DFT results

With HISS, we obtain for the (010) surface of NaTmS2O8 (space group P2_1/m, #11) (3.4-Å-thick slab) an ionization energy of 8.97 eV.
Calculations on a substitutional germanium impurity at the aluminum site in Hf3Rh2Al3 (space group P-62m, #189) (site fraction 1/9) with DFT (PBEsol) yield an electronic DOS in a window of about ±0.4 eV centered on the Fermi energy of 0.470 states/eV per atom.
Calculations on La4Pt2Pd2AsP3 (space group Imm2, #44) with DFT (PBEsol) yield a theoretical VBM–CBM gap of 0.00 eV.
Calculations on In2GaP2As (space group I-4m2, #119) with HSE06 hybrid DFT yield a unit-cell parameter a of 4.109 angstrom, a c of 17.55 angstrom, a density of 4.889 g/cm³, a mean nearest-neighbour (NN) spacing of 2.494 angstrom and a shortest interatomic contact of 2.422 angstrom.
With HSE06+D3, we obtain for Sr2SI2 (space group C2/m, #12) a theoretical VBM–CBM gap of 3.99 eV.
With HSEsol, we obtain for the (001) surface of BiF2Cl (space group Cmcm, #63) (7.2-Å-thick slab) (remark: doubtful: it includes the strain energy of another functional's geometry) a specific surface energy of 0.27 J m-2.
Calculations on PdSeS (space group P2_13, #198) with r2SCAN meta-GGA yield a volume of 18.8 Å^3/atom.
With r2SCAN meta-GGA, we obtain for a neutral missing hafnium atom in HfCuAl2 (space group P4/mmm, #123) (32-atom cell, μi = μi(pure element)) a formation energy of 2.65 eV.
With r2SCAN meta-GGA, we obtain for neutral arsenic on the sulfur site in Y8SiAs4S3 (space group R-3m, #166) (32-atom supercell) an average displacement of first-nearest-neighbor atoms away from the defect site of -0.001 angstrom and a displacement d_max of the most displaced host atom of 0.021 angstrom.
With HSE06 hybrid DFT, we obtain for Sr2SiGeH12 (space group R-3m, #166) (remark: doubtful: the cell and its end members may not have kept one structure) a ΔH_mix relative to SrGeH6 (R-3m) and SrSiH6 (R-3m) of 0.913 meV/atom.
Calculations on the (100) surface of lithium indium sulfide (space group Pna2_1, #33) (3.4-Å-thick slab) with HISS yield a theoretical VBM–CBM gap of 4.01 eV. When bulk LiInS2 (orthorhombic wurtzite-type (beta-NaFeO2 type), Pna21) is measured, the band gap is 3.72 eV (single crystal, 80 K, optical absorption edge).
With HSE06 hybrid DFT, we obtain for Ag2CdSnTe2SSe (space group P1, #1) a median energy of optical transitions of 4.945 eV and a ΔH_mix relative to Ag2CdSnS3Se (Cm) and Ag2CdSnTe3Se (Cm) of 7.674 meV/atom.